Computed values

monoclinic Co₄In₃Sn₃ (space group No. 13) was studied in PET-OMat-S (machine-learned potential), where its volume equals 17.9 Å³ per atom.
tetragonal Pb₂NbIrO₆ (space group No. 123) (P4/mmm order with 33% unlike pairs) was studied in r2SCAN, where its volume equals 13.1 Å³ per atom.
Within SCAN, TiC (space group P63/mmc) (at 4 GPa) is found to have a volume of 10.5 Å³ per atom. When TiC (Fm-3m) at ambient pressure is measured, the volume is 10.13 Å³/atom (diffraction).
Within PET-OMat-S (machine-learned potential), Cu3AuZn (space group C2/c) is found to have a volume of 13.6 Å³ per atom.